Computed values

PBEsol+D3 gives monoclinic Cu2In2S3Se (C2) ((001) biaxial strain, ε = -0.5%) (remark: doubtful: the gap is so narrow that the bands may be crossed or inverted) a calculated lowest direct bandgap of 0.019 eV. Experimentally, CuInSe0.5S1.5 (alloy, I-42d) has a band gap of 1.33 eV (film, 295 K, optical transmission). DFT-PBE gives orthorhombic zirconium germanate (Pmmm) a calculated lowest direct bandgap of 0.841 eV.